DFT results

| Formula | Space group | Case | Theory | Result | measured |
|---|---|---|---|---|---|
| Ca₃SiO | Imma | -3.6% [010] uniaxial strain | PBEsol | volume per atom 19.8 Å3/atom | unstrained Ca3SiO (Pnma): volume = 20.98 Å³/atom (diffraction) |
| ZnFeP₂O₇ | P1 | - | r2SCANh | magnetic moment 0.36 μB/atom | - |
| Co₃Ge | Pm3̄m | - | BLYP | electronic density of states near the Fermi level (within about 0.4 eV) 1.612 states/eV per atom; spin polarization near the Fermi level -65.64 %; max. atomic spin moment ms 1.071 μB | - |
| NbVN2 | Pmc21 | - | SevenNet-0 (machine-learned potential) | ΔHf -0.90 eV/atom | - |